Li4SrP2 in R-3m
functional: DFT-PBEsol
formation energy from the elements: -0.85 eV per atom

Ga5InSb6 in P3m1
functional: DFT-r2SCAN
formation energy from the elements: -0.22 eV per atom

cubic ordered AlSb$_{0.75}$P$_{0.25}$ in No. 215
functional: optB88-vdW
formation energy from the elements: -0.36 eV per atom

Ga2AlN3 in Cm
functional: MACE-MPA-0 (machine-learned potential)
formation energy from the elements: -0.84 eV per atom

hexagonal Mg$_3$Au in No. 194
functional: PET-MAD-S 1.6 (machine-learned potential)
formation energy from the elements: -0.42 eV per atom

MgSiAs2 in Pna21
functional: DFT-PBE
remark: doubtful: it includes the strain energy of another functional's geometry
formation energy from the elements: -0.31 eV per atom

trigonal Hf$_2$As$_2$S in No. 164
functional: DFT-PBEsol
formation energy from the elements: -0.78 eV per atom

CuBr2 in P21/c
functional: SCAN
remark: doubtful: it includes the strain energy of another functional's geometry
formation energy from the elements: -0.44 eV per atom
measured: CuBr2 (C2/m): formation enthalpy -138.5 kJ/mol (powder, 298.15 K, HCl solution calorimetry)

trigonal K$_2$NaNb$_3$Se$_9$ in No. 156
functional: RPBE
remark: doubtful: it includes the strain energy of another functional's geometry
formation energy from the elements: -0.70 eV per atom

TiSi3C4 in P3m1
functional: SevenNet-0 (machine-learned potential)
formation energy from the elements: -0.28 eV per atom

cubic Rb$_2$PbCl$_6$ in No. 225
functional: DFT-PBE
remark: doubtful: it includes the strain energy of another functional's geometry
formation energy from the elements: -1.34 eV per atom
measured: formation enthalpy -1293 kJ/mol (single crystal, 298 K)

ScSbO3 in R3m
functional: DFT-PBEsol
formation energy from the elements: -2.44 eV per atom

trigonal Zn$_2$Sb$_2$Te$_5$ in No. 164
functional: rev-vdW-DF2
remark: doubtful: it includes the strain energy of another functional's geometry
formation energy from the elements: -0.15 eV per atom

Cs6FeNiO5 in Cm
functional: PBE+U
formation energy from the elements: -1.32 eV per atom

tetragonal PbSnF$_2$Br$_2$ in No. 99
functional: DFT-r2SCAN
formation energy from the elements: -1.79 eV per atom

orthorhombic BaSrTiPbO$_6$ in No. 25
functional: DFT-r2SCAN
formation energy from the elements: -2.64 eV per atom

TlSbTe2 in R-3m
functional: DFT-PBE
formation energy from the elements: -0.23 eV per atom

orthorhombic GeC$_2$O$_6$ in No. 21
functional: DFT-PBEsol
formation energy from the elements: -1.00 eV per atom

orthorhombic Ti$_2$W in No. 65
functional: DFT-PBE
remark: doubtful: it includes the strain energy of another functional's geometry
formation energy from the elements: 0.06 eV per atom

rhombohedral Cd$_5$Mg$_3$S$_7$Se in No. 160
functional: DFT-PBE
formation energy from the elements: -0.91 eV per atom

monoclinic In$_2$GaNAs$_2$ in No. 8
functional: DFT-PBEsol
formation energy from the elements: -0.13 eV per atom

yavapaiite-type BaSnP$_2$O$_8$
functional: LAK
remark: doubtful: it includes the strain energy of another functional's geometry
formation energy from the elements: -2.68 eV per atom

monoclinic Zr$_3$Nb$_2$O$_{10}$ in No. 12
functional: DFT-PBEsol
formation energy from the elements: -3.08 eV per atom

Pb3Zr2Te7 in I4/mmm
functional: DFT-PBEsol
formation energy from the elements: -0.30 eV per atom